chalcopyrite AgGaS2 (space group I-42d), (110) surface, 7.9 Å film by DFT-LDA → electron affinity 4.5 eV
ordered In0.5Ga0.5Sb (space group #156), (11-20) slab, t_film = 9.1 Å by PBEsol+D3 → calculated smallest direct gap 1.038 eV; vs lab value: bulk In0.5Ga0.5Sb (alloy, F-43m): band gap 0.34 eV
IrPtGe2 (space group Pmc21), (010) surface, 18.8 Å film by DFT (PBE) → work function 4.8 eV
Sn2Ge3Se2Te3 (space group #8), (010) slab, t_film = 8.3 Å by DFT (PBE) (remark: doubtful: it includes the strain energy of another functional's geometry) → surface energy 0.1 J/m2
VB, (110) film, about 8 Å thick, with Hf for the outermost V by DFT (PBE) → work function 3.8 eV
ordered Cd0.5Hg0.5Te (space group #156), (11-20) slab, t_film = 9.2 Å by optB86b-vdW → calculated band gap 1.1 eV
rutile titanium dioxide, (100) slab, t_film = 4.6 Å by DFT (r2SCAN) → electron affinity 4.7 eV; vs lab value: TiO2 (rutile, P42/mnm): electron affinity 3.9 eV (approximate)
InNa3O2 (space group #47), neutral oxygen monovacancy (V_{O}) (next to 2 In and 4 Na), 24-atom supercell by DFT (PBE) → density of states within about 0.4 eV of the Fermi level 0.248 states/eV per atom
quicklime, (001) slab, with a thickness of about 14 Å by hybrid DFT (HSE06) → calculated band gap 4.0 eV
Mn2CoO3 (space group #71), (001) slab, t_film = 8.9 Å by PET-OMat-S (machine-learned potential) → surface energy 1.2 J/m2
2H-tungsten ditelluride, two-dimensional (2D) nanosheet, number of layers: 3 by GLLB-SC → calculated band gap 1.4 eV; vs lab value: WTe2 (1T' monolayer, Pmn21): band gap 0.06 eV (monolayer, film, ARPES)
low cristobalite (silica), (100) slab, t_film = 5.0 Å by HSE06@PBE → electron affinity 2.3 eV; vs lab value: SiO2 (phase not stated): electron affinity 0.9 eV
Cu3Au-type AuAg3, (111) slab, t_film = 9.4 Å by PET-MAD-S 1.6 (machine-learned potential) → surface energy 0.9 J/m2
ordered NiGe0.5Si0.5 (space group #25) by DFT (PBE) → lattice constant a 3.205 Å, lattice constant b 3.266 Å, lattice constant c 4.802 Å, density 7.206 g/cm³, mean distance to the nearest neighbour 2.368 Å, shortest distance between two atoms 2.337 Å
BiSbSTe2 (space group #8) by PET-OMAD-S (machine-learned potential) → bulk modulus 31 GPa
HfZrN2I2 (space group #160), two-dimensional (2D) nanosheet, 1 ML by HSEsol → calculated band gap 1.6 eV
4H-niobium diselenide (space group #187), sulfur substitutional on selenium (S_{Se}) (site 2 of 4), substituted fraction x = 1/24 by DFT (PBEsol) (remark: doubtful) → density of states within about 0.4 eV of the Fermi level 0.703 states/eV per atom
HfVNiSi2 (space group #119), (100) slab, t_film = 5.6 Å by DFT (PBEsol) → mean distance to the nearest neighbour 2.404 Å, distance between the film's outermost nuclei 4.274 Å, shortest distance between two atoms 2.254 Å
FeCoB (space group #57), (010) slab, t_film = 10.1 Å by MACE-MPA-0 (machine-learned potential) → surface energy 3.3 J/m2
WC-type molybdenum phosphide, (11-20) slab, t_film = 4.9 Å by DFT (PBEsol) → density of states within about 0.2 eV of the Fermi level 0.401 states/eV per atom
SrPd2As2 (space group #129) by WC → density of states within about 0.2 eV of the Fermi level 0.527 states/eV per atom
Hf2ZrTa3N6 (space group P3m1), S substituting for N (site 6 of 6), 1 in 24 by DFT (r2SCAN) → lattice constant a 3.057 Å, lattice constant c 16.82 Å, mean distance from the doped site to its 6 nearest neighbours 2.385 Å, change in volume per atom 2.017 %
CoNi3Si8 (space group Pm-3m), neutral Ni-on-Si antisite, 24-atom cell by DFT (PBEsol) → mean outward shift of the defect site's first shell of neighbours 0.082 Å, largest shift of a host atom 0.096 Å
MoSiC2 (space group #156), neutral molybdenum monovacancy (V_{Mo}) (site 1 of 2), 32-atom supercell by rev-vdW-DF2 → density of states within about 0.4 eV of the Fermi level 0.433 states/eV per atom